Ge2Sb2Se5 (Cm), uniaxial strain ∥ [100]: +1.5%, transverse dimensions constant
functional: DFT-LDA
remark: doubtful: the gap is so narrow that the bands may be crossed or inverted
calculated band gap: 0.1 eV

bcc Sr, +0.75% (111) biaxial strain
functional: optB88-vdW
calculated band gap: 0.0 eV
measured: unstrained Sr (Fm-3m): band gap = 0 eV (a metal, no gap)

Ru6Cu2IrCo6 (Cm), uniaxial strain ε = -1.6% along [001]
functional: HISS
remark: not the ground state
calculated band gap: 0.0 eV

Tl6WO12 (R-3), shear strain of +6.75% between the [11-20] and [0001] directions
functional: revPBE0
calculated band gap: 2.1 eV

willemite-II Si3N4 (I-43d), +0.5% (001) biaxial strain
functional: PBE0@PBE
calculated band gap: 6.2 eV
measured: unstrained Si3N4 (amorphous): band gap = 5.0 eV (stoichiometric)

Sr6N2BiSb (Fm-3m)
functional: hybrid DFT (HSE06)
calculated band gap: 1.0 eV

Nb2TaV2Al (C2/m)
functional: DFT (PBEsol)
calculated band gap: 0.0 eV

Y9Al3SO2 (P-3m1)
functional: TM
calculated band gap: 0.0 eV

Bi2TeO6 (Aea2)
functional: DSH
calculated band gap: 3.4 eV

LaPd4Zn (Cmmm)
functional: DFT (r2SCAN)
calculated band gap: 0.0 eV

MnSe (P63mc)
functional: TPSSh
remark: not the ground state
calculated band gap: 1.4 eV
measured: MnSe (P63mc): band gap = 3.5 eV (nanostructure, optical gap)

Zr2VN3 (Immm), uniaxial strain ε = +0.5% along [100]
functional: DFT (PBEsol)
calculated band gap: 0.0 eV

Pd2PtGa2 (C2)
functional: DFT (r2SCAN)
calculated band gap: 0.0 eV

Li2GeO3 (Cmc21)
functional: DFT-LDA
calculated band gap: 3.6 eV
measured: optical gap = 6.0 eV

Fe2PtAl3 (P4/mmm), +1% uniaxial strain along [100]
functional: HSEsol
calculated band gap: 0.0 eV

bcc Mo, -2.25% (111) biaxial strain
functional: DFT-LDA
calculated band gap: 0.0 eV
measured: unstrained Mo (Im-3m): band gap = 0 eV (a metal, no gap)

InAl3P2As2 (R3m)
functional: PBEsol0
calculated band gap: 2.6 eV

Sc3IrZn2 (I4/mmm), +2% biaxial strain in the (001) plane
functional: DFT (r2SCAN)
calculated band gap: 0.0 eV

Zn2In2GaGe (P1), +1.6% biaxial strain in the (001) plane, other dimensions held
functional: HISS+SOC
calculated band gap: 0.0 eV

LaPdMnGe2 (I-4m2), spins parallel
functional: WC
calculated band gap: 0.0 eV

tetragonal CHN, at p = 1 GPa
functional: HISS
calculated band gap: 8.9 eV

C6H5NO2 (P-1), at p = 0.5 GPa
functional: M06-SX
calculated band gap: 4.8 eV

Ta3FeCo7Sn (R3m), at p = 6 GPa
functional: DFT (PBEsol)
calculated band gap: 0.0 eV

Ti7Cu (I4/mmm)
functional: DFT (r2SCAN)
calculated band gap: 0.0 eV

CaPdSe2O6 (C2/c)
functional: hybrid DFT (HSE06)
calculated band gap: 3.3 eV

Rb2InBiBr6 (Fm-3m), on the lattice of Rb2InBiI6
functional: DFT (PBEsol)
calculated band gap: 1.4 eV

HfSn4Se10 (P-3m1), +1% equibiaxial strain in (0001), other strain components zero
functional: DFT-LDA
calculated band gap: 0.4 eV

KNiGaF6 (P312), parallel spin configuration
functional: WC
calculated band gap: 1.7 eV

Co3BSn (Pm-3m), +1.5% shear strain between [001] and [110]
functional: DFT (r2SCAN)
calculated band gap: 0.0 eV

Fe3PtNi2 (P3m1), on the lattice of Ru3PtNi2
functional: HISS
calculated band gap: 0.0 eV

BaNbAs2 (R-3m), keeping the BaNbP2 lattice
functional: HISS
calculated band gap: 0.0 eV

LaCdPO (R-3m)
functional: DFT (PBEsol)
calculated band gap: 1.3 eV